Computed values

cubic cesium cadmium bromide by DFT (PBEsol) -> conduction-band effective mass 0.14 m_0
zincblende boron phosphide, +1% strain applied along the [111] axis by PET-OMAD-S (machine-learned potential) -> atomic volume 12 A^3/atom; vs lab value: unstrained BP (F-43m): volume 11.77 Å³/atom (diffraction)
CsO3Br (R3m) by PBE+D3(BJ) (remark: doubtful: it includes the strain energy of another functional's geometry) -> ΔHf -0.7 eV/atom; vs lab value: formation enthalpy -376 kJ/mol, or -0.779 eV/atom (hexagonal)
TaNbMo (P3m1) by r2SCAN meta-GGA -> density of states within about 0.2 eV of the Fermi energy 0.895 states/eV per atom, G_VRH 59.01 GPa, modulus of elasticity (Hill average) 161.8 GPa, elastic stiffness c11 290.1 GPa, elastic stiffness c12 174.9 GPa, elastic stiffness c13 180.7 GPa